Task: estimate the r2SCAN result for Y-124 (Y124).
Answer: a-axis length 3.854 Å, b 27.102 Å and lattice constant c 3.857 Å
Measurements on it find a = 3.871, b = 27.231, c = 3.84 Å (295 K, diffraction, on the paper's own axes).

Task: estimate the HSE06 result for zinc-blende beryllium selenide (space group F-43m).
Answer: mean atomic volume 17 Å³/atom

Task: estimate the PBEsol result for alpha-gadolinium dicarbide.
Answer: mean atomic volume 14 Å³/atom

Task: estimate the HSE06 result for EuVO4 (space group I41/amd).
Answer: spin moment of europium 5.90 Bohr magnetons